{"compound": "wurtzite CdS", "space_group": "P63mc", "method": "GGA-PBEsol", "a-axis lattice constant [Å]": 4.118, "unit-cell edge length c [Å]": 6.703, "calculated density [g/cm³]": 4.874, "average nearest-neighbor distance [Å]": 2.518, "d_min(Cd–any atom) [Å]": 2.518, "experiment": "a = 4.137 Å (hexagonal), density 4.82 g/cm³ (hexagonal, 298 K)"}
{"compound": "hexagonal lanthanum(III) oxide", "system": "(0001) in-plane biaxial strain of +2.4%", "method": "GGA-PBEsol", "a-axis lattice constant [Å]": 3.998, "unit-cell edge length c [Å]": 5.846, "calculated density [g/cm³]": 6.684, "average nearest-neighbor distance [Å]": 2.446, "shortest bond length from O to its first coordination sphere [Å]": 2.379, "longest O–neighbour distance in the first coordination sphere [Å]": 2.713, "experiment": "unstrained La2O3 (P-3m1): density 6500 kg/m³, or 6.5 g/cm³; unstrained La2O3 (hexagonal, P-3m1): a = 3.938, c = 6.136 Å (precipitate in Ti alloy)"}
{"compound": "NaZnSb (sodium zinc antimonide)", "space_group": "P4/nmm, no. 129", "system": "(001) in-plane biaxial strain of -1%", "method": "GGA-PBEsol", "a-axis lattice constant [Å]": 4.350, "unit-cell edge length c [Å]": 7.456, "calculated density [g/cm³]": 4.946, "average nearest-neighbor distance [Å]": 2.894, "shortest bond length from Zn to its first coordination sphere [Å]": 2.737, "longest Zn–neighbour distance in the first coordination sphere [Å]": 2.737, "experiment": "unstrained NaZnSb (tetragonal PbClF (Cu2Sb) type, P4/nmm): a = 4.42, c = 7.478 Å (single crystal, 173 K, single-crystal X-ray diffraction)"}
{"compound": "TiP-type zirconium monoarsenide", "system": "(0001) in-plane biaxial strain of -1%", "method": "GGA-PBEsol", "a-axis lattice constant [Å]": 3.743, "unit-cell edge length c [Å]": 12.95, "calculated density [g/cm³]": 7.021, "average nearest-neighbor distance [Å]": 2.669, "shortest bond length from Zr to its first coordination sphere [Å]": 2.637, "longest Zr–neighbour distance in the first coordination sphere [Å]": 2.766, "experiment": "unstrained ZrAs (hexagonal, P63/mmc): a = 3.8, c = 12.87 Å"}
{"compound": "Tl (thallium metal)", "space_group": "P63/mmc, no. 194", "method": "GGA-PBEsol", "a-axis lattice constant [Å]": 3.511, "unit-cell edge length c [Å]": 5.379, "calculated density [g/cm³]": 11.82, "average nearest-neighbor distance [Å]": 3.368, "experiment": "a = 3.46, c = 5.52 Å (hcp, 298 K), density 11.85 g/cm³ (hcp, 298 K)"}
{"compound": "MgGeN2 (magnesium germanium nitride)", "space_group": "P3m1, no. 156", "system": "(0001) in-plane biaxial strain of +0.8%", "method": "GGA-PBEsol", "a-axis lattice constant [Å]": 3.235, "unit-cell edge length c [Å]": 5.348, "calculated density [g/cm³]": 4.281, "average nearest-neighbor distance [Å]": 1.881, "shortest bond length from Mg to its first coordination sphere [Å]": 1.995, "longest Mg–neighbour distance in the first coordination sphere [Å]": 2.149, "experiment": "unstrained MgGeN2 (Pna21): density 4.41 g/cm³ (X-ray density, X-ray powder diffraction)"}
{"compound": "B2NP", "space_group": "P-4m2, no. 115", "method": "r²SCAN", "a-axis lattice constant [Å]": 2.904, "unit-cell edge length c [Å]": 8.164, "calculated density [g/cm³]": 3.213, "average nearest-neighbor distance [Å]": 1.751, "shortest bond length from B to its first coordination sphere [Å]": 1.675, "longest B–neighbour distance in the first coordination sphere [Å]": 1.888}
{"compound": "In2AlPAs2", "space_group": "I-4m2, no. 119", "method": "r²SCAN", "a-axis lattice constant [Å]": 4.164, "unit-cell edge length c [Å]": 17.69, "calculated density [g/cm³]": 4.737, "average nearest-neighbor distance [Å]": 2.516}
{"compound": "Pb2SnS3", "space_group": "P-3m1, no. 164", "method": "GGA-PBEsol", "a-axis lattice constant [Å]": 4.136, "unit-cell edge length c [Å]": 10.13, "calculated density [g/cm³]": 6.960, "average nearest-neighbor distance [Å]": 2.913}
{"compound": "rock-salt AgBr", "space_group": "Fm-3m", "system": "at 8 GPa", "method": "GGA-PBEsol", "a-axis lattice constant [Å]": 5.463, "calculated density [g/cm³]": 7.648, "average nearest-neighbor distance [Å]": 2.732, "shortest bond length from Br to its first coordination sphere [Å]": 2.732, "longest Br–neighbour distance in the first coordination sphere [Å]": 2.732, "volumetric change [%]": -10.68, "experiment": "AgBr (Fm-3m) at ambient pressure: a = 5.76 Å; AgBr (bromyrite, Fm-3m) at ambient pressure: density 6.473 g/cm³ (298 K)"}
{"compound": "GaAl2NP2", "space_group": "P3m1, no. 156", "method": "GGA-PBEsol", "a-axis lattice constant [Å]": 3.600, "unit-cell edge length c [Å]": 9.016, "calculated density [g/cm³]": 3.276, "average nearest-neighbor distance [Å]": 2.152}
{"compound": "HfPdSi", "space_group": "F-43m", "method": "GGA-PBEsol", "a-axis lattice constant [Å]": 5.999, "calculated density [g/cm³]": 9.631, "average nearest-neighbor distance [Å]": 2.598}
{"compound": "L12 ScGa3", "system": "(111) in-plane biaxial strain of -1.5%", "method": "GGA-PBEsol", "a-axis lattice constant [Å]": 4.028, "calculated density [g/cm³]": 6.461, "average nearest-neighbor distance [Å]": 2.822, "shortest bond length from Sc to its first coordination sphere [Å]": 2.822, "longest Sc–neighbour distance in the first coordination sphere [Å]": 2.874, "strain perpendicular to the (111) plane [%]": 1.213, "experiment": "unstrained ScGa3 (cubic AuCu3-type, Pm-3m): a = 4.092 Å (powder X-ray diffraction)"}
{"compound": "AlB3N4", "space_group": "P-4m2, no. 115", "method": "GGA-PBEsol", "a-axis lattice constant [Å]": 2.665, "unit-cell edge length c [Å]": 7.776, "calculated density [g/cm³]": 3.470, "average nearest-neighbor distance [Å]": 1.623, "shortest bond length from Al to its first coordination sphere [Å]": 1.822, "longest Al–neighbour distance in the first coordination sphere [Å]": 1.822}
{"compound": "fluorite-type PtSn2", "system": "+1.5% uniaxial deformation along [111]", "method": "GGA-PBEsol", "a-axis lattice constant [Å]": 6.465, "calculated density [g/cm³]": 10.64, "average nearest-neighbor distance [Å]": 2.791, "shortest bond length from Pt to its first coordination sphere [Å]": 2.791, "longest Pt–neighbour distance in the first coordination sphere [Å]": 2.825, "average strain perpendicular to the loading direction [%]": -0.594, "experiment": "unstrained PtSn2 (fluorite type, Fm-3m): a = 6.425 Å"}
{"compound": "alpha-germanium monotelluride", "system": "pressure: 3 GPa", "method": "r²SCAN", "a-axis lattice constant [Å]": 4.129, "unit-cell edge length c [Å]": 10.50, "calculated density [g/cm³]": 6.436, "average nearest-neighbor distance [Å]": 2.799, "shortest bond length from Ge to its first coordination sphere [Å]": 2.799, "longest Ge–neighbour distance in the first coordination sphere [Å]": 3.132, "experiment": "GeTe (rhombohedral, R3m) at ambient pressure: a = 4.17, c = 10.71 Å; GeTe (rhombohedral, low-temperature, R3m) at ambient pressure: density 6.2 g/cm³ (experimental density)"}
{"compound": "GaAlN2", "space_group": "R3m, no. 160", "system": "(0001) in-plane biaxial strain of -0.8%", "method": "GGA-PBEsol", "a-axis lattice constant [Å]": 3.115, "unit-cell edge length c [Å]": 15.43, "calculated density [g/cm³]": 4.791, "average nearest-neighbor distance [Å]": 1.900, "shortest bond length from Al to its first coordination sphere [Å]": 1.887, "longest Al–neighbour distance in the first coordination sphere [Å]": 1.898}
{"compound": "geikielite (MgTiO3)", "space_group": "R-3", "method": "GGA-PBEsol", "a-axis lattice constant [Å]": 5.050, "unit-cell edge length c [Å]": 13.85, "calculated density [g/cm³]": 3.913, "average nearest-neighbor distance [Å]": 1.901, "mean nearest-neighbour (NN) distance of titanium for a coordination number of 6 [Å]": 1.980, "experiment": "a = 5.054, c = 13.898 Å (ilmenite, ceramic, hexagonal setting, X-ray diffraction), density 3.85 g/cm³"}
{"compound": "Lu", "space_group": "P63/mmc", "method": "GGA-PBEsol", "a-axis lattice constant [Å]": 3.443, "unit-cell edge length c [Å]": 5.348, "calculated density [g/cm³]": 10.58, "average nearest-neighbor distance [Å]": 3.332, "shortest bond length from Lu to its first coordination sphere [Å]": 3.332, "longest Lu–neighbour distance in the first coordination sphere [Å]": 3.443, "experiment": "a = 3.505, c = 5.553 Å (hexagonal), density 9.74 g/cm³ (hcp, 298 K)"}
{"compound": "wurtzite AlN", "space_group": "P63mc", "system": "at 15 GPa", "method": "GGA-PBEsol", "a-axis lattice constant [Å]": 3.052, "unit-cell edge length c [Å]": 4.857, "calculated density [g/cm³]": 3.474, "average nearest-neighbor distance [Å]": 1.851, "shortest bond length from N to its first coordination sphere [Å]": 1.851, "longest N–neighbour distance in the first coordination sphere [Å]": 1.864, "experiment": "AlN (P63mc) at ambient pressure: a = 3.111, c = 4.978 Å, density 3.3 g/cm³ (ceramic, 99% purity)"}
{"compound": "Sc2AlN3", "space_group": "I4/mmm, no. 139", "method": "r²SCAN", "a-axis lattice constant [Å]": 3.119, "unit-cell edge length c [Å]": 13.01, "calculated density [g/cm³]": 4.170, "average nearest-neighbor distance [Å]": 2.087}
{"compound": "AlPO4 (aluminum orthophosphate)", "space_group": "I-4, no. 82", "system": "pressure: 4 GPa", "method": "GGA-PBEsol", "a-axis lattice constant [Å]": 4.631, "unit-cell edge length c [Å]": 7.375, "calculated density [g/cm³]": 2.561, "average nearest-neighbor distance [Å]": 1.569, "shortest bond length from O to its first coordination sphere [Å]": 1.534, "longest O–neighbour distance in the first coordination sphere [Å]": 1.534, "experiment": "AlPO4 (trigonal, P3121) at ambient pressure: density 2.556 g/cm³ (single crystal, 298 K)"}
{"compound": "InGaAl2P4", "space_group": "I-42m, no. 121", "method": "GGA-PBEsol", "a-axis lattice constant [Å]": 5.571, "unit-cell edge length c [Å]": 11.06, "calculated density [g/cm³]": 3.505, "average nearest-neighbor distance [Å]": 2.382}
{"compound": "α-quartz silicon dioxide", "space_group": "P3121, no. 152", "system": "(0001) in-plane biaxial strain of +1.2%", "method": "GGA-PBEsol", "a-axis lattice constant [Å]": 5.018, "unit-cell edge length c [Å]": 5.445, "calculated density [g/cm³]": 2.521, "average nearest-neighbor distance [Å]": 1.621, "shortest bond length from Si to its first coordination sphere [Å]": 1.621, "longest Si–neighbour distance in the first coordination sphere [Å]": 1.624, "experiment": "unstrained SiO2 (α-quartz, P3221): a = 4.914, c = 5.405 Å; unstrained SiO2 (β-quartz (low-temperature form, trigonal), P3121): density 2.65 g/cm³ (293 K)"}
{"compound": "CrB-type nickel monoboride", "system": "(001) in-plane biaxial strain of +3%", "method": "GGA-PBEsol", "a-axis lattice constant [Å]": 2.981, "cell length b [Å]": 7.521, "unit-cell edge length c [Å]": 2.885, "calculated density [g/cm³]": 7.137, "average nearest-neighbor distance [Å]": 1.958, "shortest bond length from Ni to its first coordination sphere [Å]": 2.140, "experiment": "NiB (oC8, Cmcm): a = 2.93 Å (on the paper's own axes); unstrained NiB (CrB type, Cmcm): density 7.13 g/cm³"}
{"compound": "cristobalite-type boron orthophosphate", "system": "pressure: 4.5 GPa", "method": "GGA-PBEsol", "a-axis lattice constant [Å]": 4.228, "unit-cell edge length c [Å]": 6.649, "calculated density [g/cm³]": 2.956, "average nearest-neighbor distance [Å]": 1.472, "shortest bond length from P to its first coordination sphere [Å]": 1.535, "longest P–neighbour distance in the first coordination sphere [Å]": 1.535, "experiment": "BPO4 (I-4) at ambient pressure: a = 4.33 Å (powder, X-ray diffraction), density 2.81 g/cm³"}
{"compound": "rock-salt calcium sulphide", "method": "GGA-PBEsol", "a-axis lattice constant [Å]": 5.632, "calculated density [g/cm³]": 2.683, "average nearest-neighbor distance [Å]": 2.816, "mean nearest-neighbour (NN) distance of calcium for a coordination number of 6 [Å]": 2.816, "experiment": "a = 5.7 Å (rock salt), density 2.59 g/cm³ (cubic, 298 K)"}
{"compound": "AgAl", "space_group": "I41/amd", "method": "GGA-PBEsol", "a-axis lattice constant [Å]": 3.978, "unit-cell edge length c [Å]": 8.210, "calculated density [g/cm³]": 6.896, "average nearest-neighbor distance [Å]": 2.813}
{"compound": "VZn3", "space_group": "Pm-3m", "method": "GGA-PBEsol", "a-axis lattice constant [Å]": 3.765, "calculated density [g/cm³]": 7.685, "average nearest-neighbor distance [Å]": 2.663, "shortest bond length from V to its first coordination sphere [Å]": 2.663, "longest V–neighbour distance in the first coordination sphere [Å]": 2.663, "experiment": "a = 3.848 Å (diffraction)"}
{"compound": "hexagonal close-packed osmium", "system": "(0001) in-plane biaxial strain of +1.6%", "method": "GGA-PBEsol", "a-axis lattice constant [Å]": 2.772, "unit-cell edge length c [Å]": 4.273, "calculated density [g/cm³]": 22.23, "average nearest-neighbor distance [Å]": 2.669, "shortest bond length from Os to its first coordination sphere [Å]": 2.669, "longest Os–neighbour distance in the first coordination sphere [Å]": 2.772, "experiment": "unstrained Os (P63/mmc): a = 2.734, c = 4.32 Å (powder X-ray diffraction), density 22.7 g/cm³ (given as specific gravity)"}
{"compound": "cubic VFeSb", "system": "pressure: 6 GPa", "method": "GGA-PBEsol", "a-axis lattice constant [Å]": 5.663, "calculated density [g/cm³]": 8.360, "average nearest-neighbor distance [Å]": 2.452, "shortest bond length from Fe to its first coordination sphere [Å]": 2.452, "longest Fe–neighbour distance in the first coordination sphere [Å]": 2.452, "volumetric change [%]": -3.083, "experiment": "VFeSb (F-43m) at ambient pressure: a = 5.82 Å (powder)"}
{"compound": "B1 calcium monotelluride", "system": "pressure: 8 GPa", "method": "GGA-PBEsol", "a-axis lattice constant [Å]": 5.999, "calculated density [g/cm³]": 5.160, "average nearest-neighbor distance [Å]": 2.999, "shortest bond length from Ca to its first coordination sphere [Å]": 2.999, "longest Ca–neighbour distance in the first coordination sphere [Å]": 2.999, "volumetric change [%]": -13.57, "experiment": "CaTe (B1, Fm-3m) at ambient pressure: density 4.33 g/cm³; CaTe (cubic, Fm-3m) at ambient pressure: a = 6.358 Å"}